* TiNbGaC in P63mc, neutral Ti-on-Nb antisite, 32-atom cell, from the pure elements: vdW-DF2 (remark: doubtful: it includes the strain energy of another functional's geometry) formation energy -0.5 eV
* silicon(IV) oxide, thin film exposing the (10-11) face, around 14 angstroms thick, outermost oxygen swapped out for sulfur: r²SCAN theoretical band gap 1.6 eV
* Zn3CdS2Se2 in No. 6: HISS theoretical widest gap near the Fermi level 2.932 eV, theoretical gap between filled and empty levels 2.932 eV
* gamma′-AlPt3, Ga-on-Pt substitution (GaPt), substitution level 1/24: GGA-PBEsol substitution energy -0.9 eV
* MnSrSi in No. 129: HSE (remark: doubtful: it includes the strain energy of another functional's geometry) formation energy -0.1 eV/atom
* clinopyroxene ZnCaGe2O6 (001), thickness t = 5.2 Å: rigid-ion Morse (force field) surface energy 1.2 J/m2
* Ni12Pt2Ge7 in No. 174: r²SCAN+SOC density of states within about 0.4 eV of the Fermi level 0.443 states/eV per atom
* Zn4HgS3Te2 in No. 8, neutral Zn vacancy (VZn) (next to 4 S), 30-atom supercell, referenced to the pure elements: AM05 (remark: doubtful: it includes the strain energy of another functional's geometry) formation energy 2.9 eV
* Ga2PdHf6 in No. 189: r²SCAN lattice constant a 7.835 Å, lattice constant c 3.348 Å
* Ni5PdFe4 in No. 47: r²SCAN density of states within about 0.4 eV of the Fermi level 0.662 states/eV per atom, spin polarisation near the Fermi level -57.71 %, largest spin moment on one atom 3.102 μB
* dilithium oxide (001) in No. 136, thickness t = 13.8 Å: HSE theoretical band gap 4.5 eV [measured: bulk Li2O (Fm-3m): optical gap = 6.6 eV (optical absorption)]
* Ba3Mg4Zn4 in I-42m: vdW-DF-C09 density of states within about 0.4 eV of the Fermi level 0.797 states/eV per atom
* Cu2Hf (11-20) in No. 191, thickness t = 12.7 Å: r²SCAN+rVV10 density of states within about 0.2 eV of the Fermi level 0.616 states/eV per atom
* Al4Ni2IrRu in No. 166: HSE density of states within about 0.2 eV of the Fermi level 0.420 states/eV per atom
* Sr8TeSe3H8 in C2/m: SCAN (remark: doubtful: it includes the strain energy of another functional's geometry) formation energy -1.3 eV/atom
* CrRaS2, thin film exposing the (001) face, thickness t ≈ 9 Å (ordered-cell indices), O substitution at the outermost S sites: r²SCAN magnetic moment 1.0 μB/atom
* Pd6Y2P3 in No. 157, neutral P self-interstitial (P_i), 33-site supercell: DFT-LDA density of states within about 0.4 eV of the Fermi level 0.423 states/eV per atom
* Bi2Pd9Hf in No. 123, neutral interstitial N atom (N_i), 24-atom supercell, referenced to the pure elements: r²SCAN formation energy 1.2 eV
* RhIrLa2P2O2 in No. 115, neutral O vacancy (VO) (site 1 of 2), 32-atom supercell, referenced to the pure elements: SevenNet-0 (machine-learned potential) formation energy 4.5 eV
* Y2SrF8 in No. 123, Cl-on-F substitution (ClF), substitution level 1/24: r²SCAN+rVV10 theoretical widest gap near the Fermi level 6.433 eV, theoretical gap between filled and empty levels 6.433 eV
* Li3Mg in No. 221, Pb-on-Li substitution (PbLi), substitution level 1/24: HSE (remark: doubtful) substitution energy -1.3 eV
* InPdSr in No. 157, neutral In vacancy (VIn), 27-site supercell: GGA-PBEsol mean outward shift of the defect site's first shell of neighbours 0.022 Å, largest shift of a host atom 0.366 Å
* V3Mo3B4 in C2: DFT-LDA density of states within about 0.4 eV of the Fermi level 0.475 states/eV per atom
* Al3Zr5 (101) in No. 140, thickness t = 4.8 Å: HSE work function 3.7 eV [measured: Al3Zr5 (phase not stated): work function = 3 eV (1550 K, approximate)]
* hcp aluminium in No. 194, substitutional Nb (NbAl), Nb doping level: 3.12%: r²SCAN (remark: doubtful: the k-mesh, or the interpolation on it, may be too coarse) density of states within about 0.4 eV of the Fermi level 0.353 states/eV per atom
* L12 TaCo3 in Pm-3m, Cr substituting for Co, 1 in 24: GGA-PBEsol density of states within about 0.4 eV of the Fermi level 1.052 states/eV per atom, spin polarisation near the Fermi level 2.67 %, largest spin moment on one atom 1.585 μB
* AlMg2Ca3 in No. 123: GGA-PBEsol density of states within about 0.2 eV of the Fermi level 0.693 states/eV per atom
* La2PtAl in R3m, (11-20) surface, 9.1 Å film: HSE12 (remark: doubtful: it includes the strain energy of another functional's geometry) surface energy 1.1 J/m2
* CuNi2Ru (11-20) in No. 160, thickness t = 3.8 Å: GAM (remark: doubtful) density of states within about 0.2 eV of the Fermi level 1.437 states/eV per atom
* VTaSe5 in No. 31: DFT-LDA (remark: doubtful: it includes the strain energy of another functional's geometry) energy of mixing from V2Se5 and Ta2Se5 in the Pmmn structure 4.688 meV/atom
* SrLaCo in Cmcm: rMS-RPBEl theoretical band gap 0.0 eV
* mercury(II) sulfide in No. 136, neutral S vacancy (VS), supercell of 32 atoms, under mercury-rich conditions: PET-MAD-S 1.6+D3(BJ) (machine-learned potential) formation energy 0.8 eV